First-principles data

Within PBE, a neutral N-site vacancy (VN) (next to 3 Ge) in ordered Ge1.5Si1.5N4 (space group P-6) (simulation box of 28 atoms) is found to have a net spin moment of the cell of 1 μB and a largest spin moment on one atom of 0.235 μB.
Within PET-OMat-S (machine-learned potential), the (100) face of SrIn2Al2 (space group Imm2) (4.7 Å thin film) is found to have a surface energy of 0.58 J/m2.
Nb substituting for Mo (NbMo) in ordered W0.5Mo0.5Se2 (space group P-6m2) (1 of 4 replaced) was studied in PBE+D3(BJ) (remark: doubtful), where its net spin moment of the cell equals 0.161 μB and its largest spin moment on one atom equals 0.023 μB.
δ′-NbN (space group P63/mmc) was studied in PET-OMAD-S (machine-learned potential), where its volume equals 10.4 Å³/atom. When it is measured, the volume is 10.55 Å³/atom (diffraction).
Within MACE-MPA-0 (machine-learned potential), Ga4PSb3 (space group Cm) is found to have a volume of 27.3 Å³/atom.
Within PBE, the (10-10) face of NiFe (space group R-3m) (5.1 Å thin film) is found to have a work function of 4.53 eV.
Within GFN1-xTB (tight binding), 2H-tungsten diselenide is found to have a calculated widest gap near the Fermi level of 1.350 eV and a calculated gap between filled and empty levels of 1.350 eV. Measurements on it find a band gap of 1.2 eV (n-type).
Within LDA, Ge6Se7S5 (space group P1) (remark: doubtful: it includes the strain energy of another functional's geometry) is found to have a formation energy of -0.27 eV/atom.
A freestanding sheet of ZnAlGaP2I2 was studied in PBE, where its mean in-plane Young's modulus of the sheet equals 20.48 N/m and its energy of mixing from ZnAl2P2I2 and ZnGa2P2I2 as such sheets equals -3.649 meV/atom.
Within SevenNet-0 (machine-learned potential), Cu substituting for Al (CuAl) (6-fold site) in Co2GaAl2 (space group P3m1) (1 of 12 replaced) is found to have a substitution energy of 1.71 eV.
The (010) face of FeB-type zirconium monosilicide (5.7 Å thin film) was studied in PBE, where its work function equals 3.74 eV.
Within PBE+D3(BJ), TiSn2SSe5 (space group P3m1) is found to have a lattice constant a of 3.706 Å and a lattice constant c of 17.83 Å.
In12P6As3BiSb2 (space group P1) was studied in revPBE, where its calculated band gap equals 0.00 eV.
Within PBEsol, a neutral As vacancy (site 2 of 5) in GaAl4As5 (space group Cm) (30-atom cell) (remark: doubtful: the moment doesn't fit the electron count, so bands are partly filled on this k-mesh) is found to have a net spin moment of the cell of 0.707 μB and a largest spin moment on one atom of 0.046 μB.
The (100) face of SnSi2Ge3 (space group I-4m2) (H-terminated 8.1 Å slab) was studied in PBE, where its electron affinity equals 3.51 eV.
CoIr3C (space group P4/mmm) was studied in LDA, where its volume equals 12.0 Å³/atom.
Within PBE, a sheet of CeZrO2S2 (space group R3m) (1 layer) (remark: doubtful) is found to have an ionization potential of 6.65 eV.
The (100) face of titanium monosilicide (TiSi) (space group Cmmm) (7.2 Å thin film) was studied in rVV10, where its work function equals 4.08 eV.
The (11-20) surface of FeNiCu (space group P3m1) (5.0 Å film) was studied in PBEsol, where its density of states within about 0.2 eV of the Fermi level equals 0.911 states/eV per atom, its spin polarisation near the Fermi level equals -57.13 % and its largest spin moment on one atom equals 2.825 μB.
The (001) face of Ta2NbC3 (space group I4/mmm) (13.3 Å thin film) was studied in PBEsol, where its work function equals 3.81 eV.
Within PW91, the (010) face of ordered RuP0.5As0.5 (space group Pmn2_1) (11.2 Å thin film) (remark: doubtful: it includes the strain energy of another functional's geometry) is found to have a surface energy of 1.69 J/m2.
RhCo (space group P-6m2) was studied in SevenNet-l3i5 (machine-learned potential) (remark: without LO-TO splitting), where its highest zone-center phonon equals 315 cm-1.
The (100) face of ordered Ga0.5Al0.5N (space group Pmn2_1) (7.9 Å thin film) was studied in PBEsol, where its ionization potential equals 5.79 eV.
A neutral Y antisite on the Pd site (YPd) (site 2 of 3) in Y3Pd4 (space group R-3) (simulation box of 28 atoms) was studied in PBEsol, where its density of states within about 0.4 eV of the Fermi level equals 0.573 states/eV per atom.
Within PBE+D3(BJ), a neutral S-site vacancy (v_{S}) (next to 3 Mo) in MoVS4 (space group P-6m2) (pure-element reservoirs, 24-atom supercell) is found to have a formation energy of 3.28 eV.
Neutral interstitial Si (Si_{i}) in ordered Ge0.5Si0.5S2 (space group I-4) (pure-element reservoirs, 30-atom supercell) was studied in PBE+D3(BJ) (remark: doubtful: it includes the strain energy of another functional's geometry), where its formation energy equals 1.74 eV.
Within PBE, Ga substituting for Ge (GaGe) (site 2 of 2) in GeSi2N4 (space group Pm) (1 of 4 replaced) is found to have a lattice constant a of 7.826 Å, a lattice constant b of 2.990 Å, a lattice constant c of 7.834 Å, a mean distance from the doped site to its 4 nearest neighbours of 1.873 Å and a change in volume per atom of 0.909 %.
NdGaO3 (space group R-3c) was studied in r2SCAN+rVV10, where its largest spin moment on one atom equals 2.675 μB. When NdGaO3 (Pnma) is measured, the ordered moment is 1.1 μB (for Nd, powder neutron diffraction).
Within LDA, Nb4N3 (space group Fmmm) is found to have a volume of 11.5 Å³/atom.
A (010) film of HfSnO4 (about 7 Å thick ({100} on the underlying tetragonal axes), with S for the outermost O) was studied in HSE06@PBE, where its calculated band gap equals 2.24 eV.
Within PBE, the (11-20) face of AuCrS2 (space group R-3m) (7.1 Å thin film) is found to have a mean distance to the nearest neighbour of 2.311 Å, a distance between the film's outermost nuclei of 5.393 Å and a shortest distance between two atoms of 2.276 Å.
A neutral N-site vacancy (VN) (next to 1 Al and 3 In) in ordered In0.5Al0.5N (space group P3m1) (simulation box of 36 atoms) was studied in PBEsol, where its mean outward shift of the defect site's first shell of neighbours equals -0.071 Å and its largest shift of a host atom equals 0.235 Å.